With DFT-r2SCAN, we obtain for Al3As2Sb (P3m1) a ΔH_f of -0.47 eV atom⁻¹.
Calculations on SiSn (P-6m2) with DFT-PBE yield an a-axis length of 4.270 Å, a cell parameter along the c axis of 7.046 Å, a calculated density of 4.382 g/cm³ and an average nearest-neighbor distance of 2.503 Å.
Calculations on HInO2 (Pmn21) with DFT-PBE yield a V/N of 10.4 Å³ per atom. In experiments on it, the volume is 9.80 Å³/atom (diffraction).
Calculations on ZnSnO2 (P4mm) (2 GPa) with PBE+D3(BJ) yield a calculated direct band gap of 1.524 eV.
Calculations on antiperovskite Fe3ZnC with DFT-PBE yield a calculated E_gap of 0.00 eV.
Calculations on SnGeO4 (Cmmm) (+0.75% shear deformation between [010] and [001]) with rigid-ion Morse (force field) (remark: without LO-TO splitting) yield a highest phonon wavenumber at q = 0 (without LO–TO splitting) of 917 1/cm.
With Stillinger-Weber (force field), we obtain for zinc-blende CdTe (F-43m) (+4.5% shear strain between [110] and [001]) (remark: without LO-TO splitting) a highest phonon wavenumber at q = 0 (without LO–TO splitting) of 170 1/cm. In the lab, unstrained CdTe (F-43m) shows a highest zone-centre phonon of 141 cm⁻¹ (Raman scattering).
Calculations on S (P3121) with DFT-r2SCAN (remark: doubtful) yield an a-axis length of 4.601 Å.
Calculations on CsBiO2 (C2/c) with HSE06@PBE yield a calculated E_gap of 3.41 eV.
Calculations on GaAlBN3 (P3m1) with PET-MAD-S 1.6 (machine-learned potential) yield a V/N of 9.2 Å³ per atom.
Calculations on fluorite-type LaH2 (Fm-3m) with PET-OMAD-S (machine-learned potential) yield a lowest Γ-point phonon frequency excluding acoustic modes (imaginary reported as negative) of 606.4 1/cm.
Calculations on AlBN2 (R3m) (-0.5% (0001) biaxial strain) with DFT-PBE yield a V/N of 8.3 Å³ per atom.
Calculations on beta-SbO2 (C2/c) with PBE+D4 yield a calculated direct band gap of 1.989 eV. In the lab, SbO2 (Pna21) shows a band gap of 3.26 eV (powder, UV-vis absorption at room temperature).
With DFT-PBEsol, we obtain for LaScTaNbO8 (P2) a ΔH_f of -3.22 eV atom⁻¹.
Calculations on MoSi2-type Au2Al with MS2 yield a DOS near E_F (about ±0.2 eV) of 0.238 states/eV per atom and a ⟨v_F⟩ of 11.57 10⁵ m/s.
Calculations on SbBP2 (R3m) with PET-OMat-S (machine-learned potential) yield a C11 of 148.1 GPa, a C12 of 23.64 GPa, a C13 of -5.19 GPa, a C33 of 37.22 GPa and a C44 of -6.62 GPa.
Calculations on Sc4AlInN6 (C2/m) with PET-MAD-S 1.6 (machine-learned potential) yield a V/N of 11.1 Å³ per atom.
With PET-OMat-S (machine-learned potential), we obtain for layered hexagonal AlN (input structure in space group P63/mmc) a V/N of 9.9 Å³ per atom. When AlN (P63mc) is measured, the volume is 10.43 Å³/atom (diffraction).
Calculations on HfGeO4 (Cmmm) with HSE06@PBE yield a calculated direct band gap of 3.223 eV.
Calculations on Ba2BiVO6 (I4/m) with PET-OMat-S (machine-learned potential) yield a C44 of 25.26 GPa, a ν_H of 0.344, an aggregate compressional wave velocity V_P of 5.153 km/s, a S-wave velocity of the polycrystalline material of 2.511 km/s and a Θ_D (elastic) of 338.8 K.
Calculations on Pb2SeTe (P3m1) with PET-OMat-S (machine-learned potential) (remark: without LO-TO splitting) yield a highest phonon wavenumber at q = 0 (without LO–TO splitting) of 113 1/cm.
With PW91, we obtain for NiAuIn (P63/mmc) (in the NiCoIn lattice) a DOS near E_F (about ±0.2 eV) of 0.427 states/eV per atom and a largest on-site spin moment of 0.000 Bohr magnetons.
With DFT (LDA), we obtain for PbSiCSn (P3m1) a DOS near E_F (about ±0.2 eV) of 0.301 states/eV per atom.
Calculations on Nb2Ti3N5 (I4/mmm) (+3% [100] uniaxial strain) with DFT (LDA) yield a DOS near E_F (about ±0.2 eV) of 0.441 states/eV per atom, an elastic strain energy of 11.02 meV atom⁻¹ and a uniaxial normal stress (compression negative) of 12.03 GPa.
Calculations on GaAlN2 (P3m1) (7.5 GPa) with HSE06@PBE yield a calculated E_gap of 4.40 eV.
With DFT-r2SCAN, we obtain for Ga3PAsSb (P3m1) (-1.5% biaxial strain in the (0001) plane) (remark: doubtful: so small a gap may close between the k-points) a calculated E_gap of 0.06 eV.
Calculations on K2SnCl6 (Fm-3m) (+2.4% axial strain along [110] at fixed cross-section) with DFT-HSE06 yield a calculated direct band gap of 3.657 eV.
With DFT-r2SCAN, we obtain for LaScO3 (P3m1) (at 3 GPa) (remark: doubtful) a harmonic mean of the directional hole effective masses of 2.056 m₀.
With DFT-PBEsol, we obtain for WReO6 (P4/mmm) (at 3 GPa) an a-axis length of 5.325 Å, a cell parameter along the c axis of 3.764 Å, a calculated density of 7.252 g/cm³ and an average nearest-neighbor distance of 1.869 Å.
With DFT-PBE, we obtain for Sn3SiO8 (P2) (+3% axial strain along [100] at fixed cross-section) an effective mass of electrons of 0.18 m₀.
Calculations on L10 PdZn (-2% [100] uniaxial strain) with MACE-MPA-0 (machine-learned potential) yield a V/N of 14.4 Å³ per atom. As measured, unstrained PdZn (P4/mmm) has a volume of 14.06 Å³/atom (diffraction).
Calculations on InGa6AlN8 (P-42m) (+2.4% biaxial strain in the (001) plane) with MACE-MPA-0+D3(BJ) (machine-learned potential) yield a V/N of 12.0 Å³ per atom.